Mg4CuAg3Sb4 in Cc; r2SCAN; average volume per atom: 22 A^3/atom
In6Se7 in P2_1/m; r2SCAN+rVV10; average volume per atom: 26 A^3/atom; vs experimental value: In6Se7 (P21): volume = 25.55 Å³/atom (diffraction)
TiNb4O5 in P4/mmm; r2SCAN; average volume per atom: 12 A^3/atom
Heusler Co2HfSn in Fm-3m; r2SCAN; average volume per atom: 15 A^3/atom; vs experimental value: volume = 15.03 Å³/atom (diffraction)
Nb3TcSi8 in P4/mmm; r2SCAN; average volume per atom: 14 A^3/atom
KBi(IO3)3(OH) in P-1; r2SCANh; average volume per atom: 15 A^3/atom; vs experimental value: volume = 15.04 Å³/atom (293 K, diffraction)
SnWMo2O8 in P-1; r2SCAN; average volume per atom: 11 A^3/atom
CaFeF5 in C2/c; r2SCAN+U; average volume per atom: 14 A^3/atom; vs experimental value: CaFeF5 (P21/c): volume = 14.11 Å³/atom (diffraction)